DFT results

According to GGA-PBEsol, ZnB4Ge in Pmmm (at 3 GPa) has an atomic volume of 9 A^3/atom.
According to r²SCAN, WC-type NbN (under uniaxial strain of +0.5% in the [0001] direction) has an atomic volume of 11 A^3/atom. Experiment gives unstrained NbN (P-6m2) a volume of 10.44 Å³/atom (diffraction).
At the PET-OMat-S (machine-learned potential) level, BaZrO2Cl2 in P4mm (at 16 GPa) shows an atomic volume of 16 A^3/atom.
At the optB86b-vdW level, rutile TiO2 (biaxial ε∥ = +1.5%, (100) plane) shows an atomic volume of 11 A^3/atom. In experiments on unstrained TiO2 (P42/mnm), the volume is 10.39 Å³/atom (diffraction).
According to PBE+U, BaV4Ag3O12 in Im-3 has an atomic volume of 11 A^3/atom.
At the MACE-MPA-0 (machine-learned potential) level, IrO2 in P42/mnm shows an atomic volume of 11 A^3/atom. Measurements on it find a volume of 10.68 Å³/atom (diffraction).
According to PET-OMat-S (machine-learned potential), ZnMnSe2 in R3m has an atomic volume of 25 A^3/atom.
According to MACE-MPA-0 (machine-learned potential), Ta2Nb3C2N3 in Amm2 has an atomic volume of 11 A^3/atom.
At the r²SCAN level, In2Ga3AlAs6 in P1 shows an atomic volume of 25 A^3/atom.
At the GGA-PBE level, HfCd2 in P63/mmc (biaxial ε∥ = +1%, (0001) plane) shows an atomic volume of 21 A^3/atom.
At the GGA-PBEsol level, ordered In0.5Al0.5P0.5As0.5 in Pmm2 (biaxial ε∥ = -1.5%, (001) plane) shows an atomic volume of 24 A^3/atom.
At the GGA-PBE level, CsNiI3 in P63/mmc shows an atomic volume of 40 A^3/atom. As measured, it has a volume of 36.41 Å³/atom (100 K, diffraction).
According to MACE-MPA-0 (machine-learned potential), Co7PtPd6 in P4/mmm (at 12 GPa) has an atomic volume of 13 A^3/atom.
According to GGA-PBE, CdZnS2 in R3m has an atomic volume of 23 A^3/atom.
According to GGA-PBEsol, AuAg2Bi2 in Cmce (biaxial ε∥ = -1.2%, (100) plane) has an atomic volume of 22 A^3/atom.
At the MACE-MPA-0 (machine-learned potential) level, Mg2PCl in R3m (biaxial ε∥ = +1.2%, (0001) plane) shows an atomic volume of 26 A^3/atom.